## MnSc2Se4 [Fd-3m]
r²SCAN+rVV10 results
maximum magnetic moment on an individual atom: 4.28 μ_B
volume magnetization μ_0M: 0.00 T
min(E_non-FM) − E_FM: -6 meV per magnetic atom
experiment: ordered moment = 3.57 μB (for Mn, 1.25 K, neutron powder diffraction), saturation moment per atom = 0.6786 μB (single crystal, in a saturating field, 0.5 K, pulsed-field magnetization to 23 T)

## LaRhBi [F-43m]
DFT-r2SCAN results
maximum magnetic moment on an individual atom: 0.15 μ_B
volume magnetization μ_0M: 0.05 T
modulus of the electron spin polarization P(E_F): 25 %
min(E_non-FM) − E_FM: 1 meV per magnetic atom

## FeNi2Se2 [Ibam, #72]
DFT-r2SCAN results
maximum magnetic moment on an individual atom: 3.00 μ_B
volume magnetization μ_0M: 0.00 T
modulus of the electron spin polarization P(E_F): 0.0 %
min(E_non-FM) − E_FM: -24.4 meV per magnetic atom

## CoFe2O8V3 [R-3m, #166]
DFT-r2SCAN results
maximum magnetic moment on an individual atom: 3.52 μ_B
volume magnetization μ_0M: 0.32 T
modulus of the electron spin polarization P(E_F): 100 %
min(E_non-FM) − E_FM: -205 meV per magnetic atom